Formula, Symmetry, Case, Functional, Atomic volume [Å^3/atom], experimental value
Sn, I4/mmm, -, DFT-LDA, 35.5, Sn (I41/amd): volume 27.05 Å³/atom (diffraction)
NbTi3O8, P2/m, -1% biaxial strain in the (010) plane, GGA-PBE, 10.9, -
La4Y2O9, C2/m, +2% biaxial strain in the (001) plane, MACE-MPA-0 (machine-learned potential), 15.9, -
HfZrBa2O6, P4/mmm, -, GGA-PBE, 15.0, -
Bi2O3, Fd-3m, -, r2SCAN+D3(BJ), 17.5, Bi2O3 (P-421c): volume 16.88 Å³/atom (diffraction)
PbTiO2S, P4/mmm, -, LAK, 15.9, -
SnSi3C2Ge2, P3m1, -, PET-MAD-S 1.6 (machine-learned potential), 15.8, -
Pt3SnSSe7, P3m1, +0.8% biaxial strain in the (0001) plane, GFN1-xTB (tight binding), 18.7, -
Li2GaAlGe2, F-43m, -, GGA-PBE, 18.4, -
GaP, -, -, PBEsol+D3, 20.2, volume 20.24 Å³/atom (diffraction)
MoW2S9, Cmmm, -, GFN1-xTB (tight binding), 27.5, -
TaLuO4, P-4m2, at 1.5 GPa, GGA-PBEsol, 10.8, TaLuO4 (P2/c) at ambient pressure: volume 11.92 Å³/atom (diffraction)
HfPbO2S, Pmm2, -, MACE-MPA-0 (machine-learned potential), 18.0, -
Al3GaSc4N8, Pm, +2% uniaxial strain along [100], PET-OMAD-S (machine-learned potential), 10.1, -
α-ZrNCl, -, -, PBE+D3(BJ), 19.5, ZrNCl (R-3m): volume 17.29 Å³/atom (diffraction)
Ga2CuAgSe4, I-4, -0.75% uniaxial strain along [110], GGA-PBEsol, 22.8, -
FeMn2Te3, R-3c, +1.5% biaxial strain in the (0001) plane, GGA-PBEsol, 19.5, -
Ca2PI, R-3m, +2.4% uniaxial strain along [11-20], PBE+D3(BJ), 28.8, unstrained Ca2PI (R-3m): volume 29.75 Å³/atom (diffraction)
Pd3Ca2Ba2ZnO8, P4/mmm, -, MACE-MPA-0 (machine-learned potential), 15.9, -
NbTaAsP, Imm2, at 2.5 GPa, GGA-PBE, 16.6, -
Cu4CaLi, Cmmm, -, MACE-MPA-0 (machine-learned potential), 16.1, -
Ga8P3NAs4, R3m, +0.75% biaxial strain in the (0001) plane, r2SCAN+D4, 20.2, -
W7Ta, C2/m, -2.25% biaxial strain in the (001) plane, EAM (force field), 15.7, -
NbMo3C2N2, P3m1, -, MACE-MPA-0 (machine-learned potential), 10.5, -